DFT results

At the r2SCAN level, NaBa₁₆Cu₃₁O₃₂(2 0 1) in C2/m (remark: may be polar) shows a surface energy of 0.7 J m⁻².
At the HSE06 level, Li₂ZnF₄ in P4₁22 shows a calculated electronic band gap of 7.7 eV.
According to r2SCAN, a Fe interstitial defect in rutile titanium dioxide has a volume change on inserting one Fe atom of 10.6 Å³ and a total magnetic moment of the cell with one extra Fe atom relative to the pristine cell of 2.65 Bohr magnetons.
At the r2SCAN level, IrB₂ (iridium diboride) in C2/m shows a V/N of 9 Å³/atom.
According to r2SCAN, a (0001) slab of NiSnO₃ (nickel stannate) in R3̄ has a VBM depth below vacuum of 5.6 eV.
At the r2SCAN level, Sr₂Ga₆O₁₁(0 1 0) in Pnnm shows a surface energy of 1.3 J m⁻².
At the r²SCAN+rVV10 level, Ba₅Zn₂ in C2/c shows a maximum local moment m_max of 0.21 Bohr magnetons, a saturation magnetic polarisation Js of 0.00 T, a magnitude of the spin polarisation of the Fermi-level density of states of 0.00 % and a ferromagnetic stabilization energy relative to the lowest competing magnetic order of -5 meV per magnetic atom.
At the r²SCAN+rVV10 level, Rb₂HgSnTe₄(1 1 0) in I4̄2m shows a VBM depth below vacuum of 3.4 eV.
According to r²SCAN+rVV10, CuGeAsTe(011̄2) in R3m has a surface energy of 0.5 J m⁻².
According to r2SCAN, WFe₂B₄ in Immm has a magnetization M of 0.0 Bohr magnetons per atom.
At the HSE06 level, Y₃BiO₆ in R3̄ shows a calculated minimum direct energy gap of 3.86 eV.
According to PBEsol+DMFT at 600 K with no 4f levels on trivalent Ce, orthorhombic cerium(III) vanadium(III) oxide (double counting: following, kelvin: 600) has a DMFT magnetic-ion character of the band-edge states (lesser of the two edge values, 0 if there is no gap or a broad band defines it) of 83 %.
At the HSE06 level, MgSb₂O₆ (magnesium antimonate) in Pbcn shows a calculated minimum direct energy gap of 2.51 eV. Measurements on MgSb2O6 (P42/mnm) find an optical gap of 4.3 eV (powder, optical).
At the r²SCAN+rVV10 level, LiHf4N5 in I4/m shows a ρ of 11.76 g cm⁻³, an energy relative to the most stable decomposition products of -9 meV atom⁻¹, a cohesive energy per atom of 7.16 eV per atom and an electronic density of states at the Fermi level N(EF) of 0.19 per eV per atom.
According to r2SCAN, monoclinic sodium antimony disulfide has a ρ of 3.57 g cm⁻³, an energy relative to the most stable decomposition products of -59 meV atom⁻¹ and a cohesive energy per atom of 3.18 eV per atom. When NaSbS2 (β, NaCl type, high-temperature modification, Fm-3m) is measured, the density is 3.54 g/cm³ (directly measured, not X-ray density).
At the r2SCAN level, LiBa₃Ir₂O₉ in P6₃/mmc (spin polarisation off) shows a ρ of 7.66 g cm⁻³, a cohesive energy per atom of 5.14 eV per atom and an electronic density of states at the Fermi level N(EF) of 0.661 per eV per atom.
At the r²SCAN+rVV10 level, Sr₃In₄Pb in Cmcm shows a ρ of 6.22 g cm⁻³, an energy relative to the most stable decomposition products of 14 meV atom⁻¹, a cohesive energy per atom of 3.08 eV per atom and an electronic density of states at the Fermi level N(EF) of 0.19 per eV per atom.
According to r²SCAN+rVV10, KCuHfTe₃ in P2₁/m has a G of 16 GPa and an elastic modulus of 41 GPa.
At the r2SCAN level, Zr₈TiNb₇C₁₆ in P1̄ shows a magnetization M of 0.0 Bohr magnetons per atom.
At the r2SCAN level, InSiS₃ in P3̄1m shows a ρ of 3.45 g cm⁻³, an energy relative to the most stable decomposition products of 14 meV atom⁻¹ and a cohesive energy per atom of 3.91 eV per atom.
According to r2SCAN, half-Heusler HoAuPb has a V/N of 26 Å³/atom. In the lab, it shows a volume of 25.27 Å³/atom (diffraction).
According to r²SCAN (on a learned potential's structures, which DFT didn't relax again where its forces were small, with any size correction from that potential's own relaxations), BaZrN₂ in P4/nmm (ion: Li, by: interstitial, directions: 1) has an interstitial Li migration barrier along the lowest-energy path of 0.71 eV.
At the HSE06 level, Y₃ScO₆ in Ia3̄ shows a calculated minimum direct energy gap of 5.38 eV.
At the r2SCAN level, Sc7Al8TaF48 in P-1 shows a bulk modulus of 24 GPa.